LDA gives TaSi3C4 (space group P3m1) (remark: doubtful: it includes the strain energy of another functional's geometry) a ΔEf of -0.10 eV per atom.

PBEsol gives ordered Mo0.5W0.5O2 (space group Pc) (remark: doubtful: it includes the strain energy of another functional's geometry) a ΔEf of -1.74 eV per atom.

r2SCAN predicts that marcasite-type OsSb2 has a ΔEf of -0.08 eV per atom. Experimentally, it has a formation enthalpy of -22.2 kJ/mol (powder, high-temperature direct synthesis calorimetry).

PBE gives Pb6C5Ge (space group Cm) a ΔEf of 1.28 eV per atom.